First-principles data

Compound	Symmetry	Case	Functional	Remark	Result	experimental value
tetragonal HfZnGa<sub>2</sub>	No. 123	-	DFT (PBEsol)	without LO-TO splitting	highest-frequency Γ mode without LO–TO splitting 216 1/cm	-
rhombohedral CdMg<sub>3</sub>O<sub>4</sub>	No. 166	-	DFT (PBEsol)	doubtful	hole effective mass (harmonic mean over directions) 0.943 m_e	-
rhombohedral BaZrN<sub>2</sub>	No. 166	-	AM05	-	average volume per atom 15.5 A^3/atom	-
tetragonal Sr<sub>2</sub>SnO<sub>4</sub>	No. 138	-1% axial strain in the [001] direction	TPSS	-	theoretical smallest direct gap 3.196 eV	unstrained Sr2SnO4 (Cmce): optical gap 4.6 eV (roughly, at an unstated temperature, by optical absorption)
orthorhombic ZrTaPt<sub>8</sub>	No. 65	-	DFT-LDA	-	E<sub>f</sub> -0.38 eV/atom	-
hexagonal CoSn<sub>8</sub>	No. 189	-	PET-OMat-S (machine-learned potential)	-	lowest ω<sub>opt</sub>(Γ) (< 0 if imaginary) 39.12 1/cm	-
orthorhombic CHN	No. 44	-	r2SCAN+D3(BJ)	-	E<sub>f</sub> 0.28 eV/atom	-
orthorhombic K<sub>2</sub>TeI<sub>2</sub>Br<sub>2</sub>	No. 59	-	hybrid DFT (HSE06)	-	E<sub>f</sub> -1.15 eV/atom	-
CeFe₂In₃	P6/mmm	-	PET-OMat-S (machine-learned potential)	-	compression modulus 71 GPa	-
AgAuNiSb	P3m1	-	DFT (r2SCAN)	-	lowest ω<sub>opt</sub>(Γ) (< 0 if imaginary) 22.16 1/cm	-
orthorhombic Ag<sub>3</sub>AsS<sub>4</sub>	No. 31	pressure: 1.5 GPa	hybrid DFT (HSE06)	-	average volume per atom 22.3 A^3/atom	Ag3AsS4 (Pmn21) at ambient pressure: volume 22.33 Å³/atom (diffraction)
monoclinic LiFeBr<sub>2</sub>I<sub>2</sub>	No. 5	-1.5% (001) biaxial strain	hybrid DFT (HSE06)	-	net spin moment 0.00 Bohr magnetons per atom	-